Formula  Space group  Case  Method  Remark  Result  experiment
Cu2 Ga1 O4 Sc1  C2/m  -  SevenNet-l3i5+D3(BJ) (machine-learned potential)  without LO-TO splitting  highest optical phonon frequency at Γ 685 cm⁻¹  -
C1 Hf2 N1  C2/m  C2/m order  SevenNet-l3i5 (machine-learned potential)  -  formation energy -1.4 eV/atom  -
Ge1 Hf1 O4  P6$_3$mc  -  MACE-MPA-0 (machine-learned potential)  -  frequency of the lowest Γ-point optical mode (negative values denote imaginary frequencies) -61.59 cm⁻¹  -
Ag1 Al1 Li2 N2  Pmn2$_1$  at 3 GPa  PBE0@PBE  -  calculated energy gap 2.0 eV  -
HfWO4  Pmn21  -1.2% biaxial strain in the (001) plane  DFT-PBE  -  length of lattice vector a 2.999 Å; cell parameter along the b axis 9.701 Å; length of lattice vector c 4.986 Å; density 9.762 g/cm3; avg. NN distance r$_{NN}$ 2.016 Å; shortest Hf–neighbor distance in the first coordination shell 2.043 Å  -
Pt4GeSi3  Pm  -1% uniaxial strain along [100]  PET-OMAD-S (machine-learned potential)  -  mean atomic volume 15 Å³ per atom  -
L11 NiCu  R-3m  -  DFT-PBE  -  Fermi-surface average of v$_F$ 3.537 10⁵ m/s  -
α-cristobalite silica  P4$_1$2$_1$2  -  non-SCC DFTB (tight binding)  -  structural energy difference relative to the P6422 form -1.74 meV/atom  -
Al1 As1 Ga2 Sb2  P3m1  -  PET-OMAD-S (machine-learned potential)  -  bulk modulus K 54 GPa  -
WMo3Se8  Pmm2  +1.5% biaxial strain in the (010) plane, other dimensions held  GLLB-SC  -  conduction-band effective mass 0.69 m_e  -
InAgSn2O6  I-42m  -  DFT-PBE  -  average DOS within approximately ±0.2 eV of the Fermi level 0.042 states/eV per atom  -
Cd1 Mn1 S1 Se1  R3m  -  PW91  -  average DOS within approximately ±0.4 eV of the Fermi level 0.207 states/eV per atom; largest local spin magnetic moment μ$_{spin}$ 4.178 Bohr magnetons  -
Cd1 Mg2 Te6 W1  Pmmn  -  SCAN  doubtful: it includes the strain energy of another functional's geometry  structural energy difference relative to the Imm2 form -16.03 meV/atom  -
Ga1 In1 O6 Y2  P-6m2  +2% biaxial strain in the (0001) plane, other dimensions held  DFT-PBEsol  -  harmonic average of the effective mass of holes over crystal directions 1.129 m_e; total energy per atom referenced to zero strain 10.77 meV/atom; mean in-plane stress σ$_∥$ (positive = tensile) 6.567 GPa  -
Nb1 S8 Ta1 V2  C2/m  -  optB88-vdW  -  average DOS within approximately ±0.4 eV of the Fermi level 0.747 states/eV per atom  -
Hg1 Se1 Sn1 Te1  -  two-dimensional structure  WC  -  average DOS within approximately ±0.2 eV of the Fermi level 0.335 states/eV per atom  -
C2 Ga1 V1  P6$_3$mc  -  PET-OMat-S (machine-learned potential)  -  formation energy 0.4 eV/atom  -
double perovskite strontium copper tellurate  -  +1.6% biaxial strain in the (001) plane  DFT-r2SCAN  -  length of lattice vector a 5.510 Å; length of lattice vector c 8.378 Å; density 6.036 g/cm3; avg. NN distance r$_{NN}$ 2.080 Å; shortest O–neighbor distance in the first coordination shell 1.910 Å; maximum first-shell bond length around oxygen 2.012 Å  unstrained Sr2CuTeO6 (I4/m): a = 5.431, c = 8.466 Å (diffraction)
Mo1 S4 W1  -  two-dimensional structure  PET-OMat-S+D3(BJ) (machine-learned potential)  -  frequency of the lowest Γ-point optical mode (negative values denote imaginary frequencies) 146.5 cm⁻¹  -
Al1 B2 N2 P1  P-6m2  at 3 GPa  PBE+D3(BJ)  doubtful: the gap is so narrow that the bands may be crossed or inverted  calculated energy gap 0.1 eV  -
rhombohedral germanium telluride  -  -0.75% biaxial strain in the (0001) plane  PET-OMat-S (machine-learned potential)  without LO-TO splitting  highest optical phonon frequency at Γ 153 cm⁻¹  unstrained GeTe (rhombohedral, R3m): highest zone-centre phonon 122 cm⁻¹ (A1 mode, Raman)
InGa3Al2N6  Cm  -  DFT-PBE  -  shortest In–neighbor distance in the first coordination shell 2.110 Å; maximum first-shell bond length around indium 2.176 Å  -
M'-yttrium tantalate  P2/c  -1.6% biaxial strain in the (001) plane  PET-MAD-S 1.6+D3(BJ) (machine-learned potential)  -  total energy per atom referenced to zero strain 5.804 meV/atom; mean in-plane stress σ$_∥$ (positive = tensile) -4.953 GPa  -
Mg14 Na1 Nb1  P-6m2  +3% biaxial strain in the (11-20) plane  DFT-PBEsol  -  mean atomic volume 23 Å³ per atom  -
C4 Si3 Ti1  P3m1  -  DFT-PBE  -  mean atomic volume 11 Å³ per atom  -
Al1 Ga1 In5 N7  R3m  +1.2% biaxial strain in the (0001) plane  GFN1-xTB (tight binding)  -  mean atomic volume 16 Å³ per atom  -
Cs1 Li1 Nb1 O6 Ta1  R3m  -  PW91  -  harmonic average of the effective mass of holes over crystal directions 1.687 m_e  -
Al1 Cu2 Ga1 O4  P-3m1  -3% biaxial strain in the (0001) plane  DFT-r2SCAN  doubtful  harmonic average of the effective mass of holes over crystal directions 1.857 m_e  -
Ga3InN4  C2/m  -  SevenNet-l3i5 (machine-learned potential)  -  formation energy 0.1 eV/atom  -
C2 Hf1 Si1  P3m1  on the lattice of TiSiC2  DFT-PBE  -  avg. NN distance r$_{NN}$ 1.927 Å; mean bond length between the Hf site and its 4 nearest neighbours 2.057 Å  -
Ga4 S1 Se3  -  two-dimensional structure, +0.5% biaxial strain in its plane  DFT-PBEsol  -  total energy per atom referenced to zero strain 0.296 meV/atom; mean in-plane stress (σ$_{xx}$ + σ$_{yy}$)/2 (negative in compression) 0.478 N/m  -
Hf3 O8 Sn1  Pmm2  +2% uniaxial strain along [100]  HSE06@PBE  -  calculated E$_g$ (direct) 4.178 eV  -